PbFCl-type LaSF was studied in optB88-vdW, where its volume per atom equals 19.3 A^3/atom. Experimentally, it has a volume of 19.09 Å³/atom (diffraction).
Within RPBE, RuMo3N4 in P-6m2, hexagonal (on the lattice of TaMo3N4) is found to have a D(E) averaged from about 0.2 eV below to about 0.2 eV above EF of 0.530 states/eV per atom.
LiI in Fm-3m (-0.75% biaxial strain in the (001) plane) was studied in mBJ, where its orientationally averaged effective hole mass (harmonic average) equals 0.779 m₀.
ScInN2 in P-4m2, tetragonal (+1% biaxial strain in the (001) plane) was studied in GGA-PBE, where its orientationally averaged effective hole mass (harmonic average) equals 1.214 m₀, its strain energy equals 1.125 meV per atom and its average in-plane normal stress (+ tensile, − compressive) equals 1.237 GPa.
Within PBE0@PBE, CSi7 in I-42m, tetragonal is found to have a calculated energy band gap of 1.57 eV.
alpha-Ta2C (+3% uniaxial strain along [0001]) was studied in GGA-PBEsol, where its D(E) averaged from about 0.2 eV below to about 0.2 eV above EF equals 0.223 states/eV per atom, its ωp ∥ c equals 3.619 eV, its orientation-averaged ρλ product equals 24.32 10⁻¹⁶ Ω m², its basal-plane ρλ equals 25.64 10⁻¹⁶ Ω m², its c-axis resistivity–mean free path product equals 22.05 10⁻¹⁶ Ω m² and its strain energy equals 16.41 meV per atom.
Within r²SCAN, wurtzite BP (at 4 GPa) is found to have an orientationally averaged effective hole mass (harmonic average) of 0.344 m₀.
Within GW (G0W0 from PBE), rock-salt SrTe in Fm-3m, cubic is found to have a calculated min. direct gap of 3.559 eV. In experiments on it, the smallest direct gap is 3.6 eV (optical spectroscopy).
K2Se in Fm-3m (on the lattice of K2Te) was studied in revPBE, where its calculated min. direct gap equals 2.084 eV.
Within GGA-PBE, SrGaGeH in P3m1, trigonal is found to have an orientationally averaged effective hole mass (harmonic average) of 0.094 m₀.
Within MS2, LiScS2 in R-3m, rhombohedral (at 8 GPa) is found to have an electron effective mass of 0.45 m₀.
Within PET-OMAD-S (machine-learned potential), rock-salt KI (on the lattice of RbI) (remark: without LO-TO splitting) is found to have a highest phonon wavenumber at q = 0 (without LO–TO splitting) of 65 cm⁻¹. Measurements on KI (Fm-3m) find a highest zone-centre phonon of 101 cm⁻¹ (film, far-infrared transmission).
Within PET-OMAD-S (machine-learned potential), SrPd2P2 in I4/mmm (remark: without LO-TO splitting) is found to have a highest phonon wavenumber at q = 0 (without LO–TO splitting) of 378 cm⁻¹.
BeZnS2 in R3m, rhombohedral was studied in GGA-PBEsol, where its VRH shear modulus G equals 45.02 GPa, its E_Hill equals 115.0 GPa, its elastic stiffness c11 equals 149.1 GPa, its elastic stiffness c12 equals 54.01 GPa and its elastic stiffness c13 equals 47.99 GPa.
K2CaC2O6 in R-3m, rhombohedral was studied in GGA-PBEsol, where its lowest zone-center optical phonon frequency (negative if imaginary) equals 66.44 cm⁻¹.
GaP in F-43m, cubic (on the lattice of GaAs) was studied in HSE06@PBE, where its calculated energy band gap equals 1.66 eV. Experiment gives unstrained GaP (zincblende, F-43m) a band gap of 2.35 eV (0 K).